First-principles data

AlIn₃Sb₄ (Cm) by optB88-vdW (remark: doubtful: it includes the strain energy of another functional's geometry) → relative energy taking the Cm atomic ordering with 42% unlike-species pairs as zero 5.402 meV atom⁻¹
silver (Ag) by DFT (PBEsol) → DOS within ~0.2 eV of EF 0.263 states/eV per atom, average electron speed at the Fermi level 14.21 10⁵ m/s, melting temperature Tm 1208 K [experimental value: melting point 960 °C (99.99% pure)]
wurtzite InSb (P63mc) by DFT-LDA (remark: doubtful) → VRH shear modulus G 20.11 GPa, aggregate Young's modulus Y (VRH) 52.75 GPa, C11 75.30 GPa, C12 38.37 GPa, C13 25.62 GPa, C33 90.61 GPa [experimental value: InSb (F-43m): shear modulus 23 GPa (isotropic average); InSb (zincblende, F-43m): Young's modulus 61.9 GPa (isotropic polycrystal average)]
GeSi5N8 (Pm) by HSE06@PBE → calculated E_gap 5.71 eV
chalcopyrite copper gallium sulfide by DFT (PBE) → calculated lowest direct band-gap energy E_dir 0.680 eV [experimental value: band gap 2.43 eV (chalcopyrite)]
NaCl-type lithium hydride, +1% isotropic strain within the (001) plane by rev-vdW-DF2 → total energy per atom referenced to zero strain 0.225 meV atom⁻¹, average in-plane stress (tensile positive) 0.867 GPa
rutile nickel fluoride by DFT (PBEsol) → frequency of the lowest Γ-point optical mode (negative values denote imaginary frequencies) 69.57 cm-1
ZnHgTe₂ (R3m), +2.4% equibiaxial strain in (0001), other strain components zero by DFT (PBE) (remark: without LO-TO splitting) → highest-frequency Γ mode without LO–TO splitting 158 cm-1
In6Se5S, sheet, -1% biaxial strain in its plane by DFT (PBE) (remark: doubtful) → directional harmonic mean hole mass ⟨1/mh*⟩⁻¹ 4.334 m_0
NbO2 (I41/amd) by DFT (r2SCAN) → atomic volume 11.8 Å³ per atom [experimental value: NbO2 (I41/a): volume 11.72 Å³/atom (diffraction)]
AlB₃As₄ (Imm2) by PBE+D3(BJ) → frequency of the lowest Γ-point optical mode (negative values denote imaginary frequencies) -182.7 cm-1
ZnMgSe₂ (P6₃mc), +3.6% equibiaxial strain in (0001), other strain components zero by DFT (PBE) → calculated E_gap 1.21 eV
Al₃Y₃In₂N₈ (Cm) by SevenNet-0 (machine-learned potential) → VRH shear modulus G 39.32 GPa, aggregate Young's modulus Y (VRH) 106.5 GPa, Poisson's ratio (Hill) 0.355, vL (polycrystal) 6.026 km s⁻¹, transverse sound velocity vt of the polycrystalline aggregate 2.860 km s⁻¹, Debye temperature ΘD from the average sound velocity 389.4 K
K₃Cl₂Br (P3̄m1), +1% isotropic strain within the (0001) plane by PBE0 → calculated E_gap 6.56 eV
TiHfSe2Te2 (Pm) by PBE+D3(BJ) → E_f -0.98 eV/atom
SnHf₃S₈ (P2/m) by DFT (PBE) → calculated E_gap 0.00 eV
sperrylite (platinum diarsenide) by DFT (PBE) → frequency of the lowest Γ-point optical mode (negative values denote imaginary frequencies) 97.31 cm-1
Bi₅Sb₃ (R3m) by DFT (PBE) → frequency of the lowest Γ-point optical mode (negative values denote imaginary frequencies) 27.31 cm-1
fluorite-type CuAl₂ by DFT-LDA (remark: without LO-TO splitting) → highest-frequency Γ mode without LO–TO splitting 288 cm-1
CoPd3SiGe3 (Pm) by AM05 → DOS within ~0.2 eV of EF 0.291 states/eV per atom
Sc₂GaN₃ (P3̄m1) by MACE-MPA-0 (machine-learned potential) (remark: without LO-TO splitting) → highest-frequency Γ mode without LO–TO splitting 620 cm-1
CdCr₆Ge (Pm3̄) by MACE-MPA-0 (machine-learned potential) → vL (polycrystal) 5.838 km s⁻¹, transverse sound velocity vt of the polycrystalline aggregate 2.905 km s⁻¹, Debye temperature ΘD from the average sound velocity 413.9 K
NiFe₇ (C2/m), -1% isotropic strain within the (001) plane by DFT-LDA → DOS within ~0.2 eV of EF 1.213 states/eV per atom, spin polarization ratio near the Fermi energy 8.38 %, largest single-site spin moment (m_max) 1.933 μ_B, total energy per atom referenced to zero strain 3.463 meV atom⁻¹, average in-plane stress (tensile positive) -5.116 GPa
Sn₂SSe, atomically thin sheet by DFT (PBE) (remark: doubtful) → valence band maximum below the vacuum level 4.36 eV
anti-Ruddlesden-Popper Ba4Sb2O (I4/mmm), -3% uniaxial strain along [110] by DFT (r2SCAN) → average Poisson strain 0.781 %
GeHfO4 (P-421m) by DFT (r2SCAN) → E_f -2.79 eV/atom
MnRu (Pm3̄m) by DFT (PBE) → atomic volume 13.4 Å³ per atom
TaWC2 (P4/mmm), +2.4% biaxial strain in the (100) plane by DFT (r2SCAN) (remark: doubtful) → total energy per atom referenced to zero strain 24.27 meV atom⁻¹
AlZrHfN₃ (P3m1) by DFT (r2SCAN) → calculated E_gap 0.00 eV
ferrous chloride (FeCl₂) (P4₂/mnm), -2.4% isotropic strain within the (001) plane by DFT (PBEsol) (remark: not the ground state) → DOS within ~0.2 eV of EF 1.250 states/eV per atom, spin polarization ratio near the Fermi energy -100 %, largest single-site spin moment (m_max) 3.425 μ_B [experimental value: unstrained FeCl2 (hexagonal, R-3m): ordered moment 4.4 μB (for Fe, neutron diffraction)]
CdZnS2 (P-4m2), on the lattice of CdZnSe2 by DFT-LDA (remark: without LO-TO splitting) → highest-frequency Γ mode without LO–TO splitting 260 cm-1
SnGe₃O₈ (C2/m), +1% [001] uniaxial strain by DFT-LDA → directional harmonic mean hole mass ⟨1/mh*⟩⁻¹ 1.367 m_0, total energy per atom referenced to zero strain 0.507 meV atom⁻¹, tension-positive uniaxial stress 1.763 GPa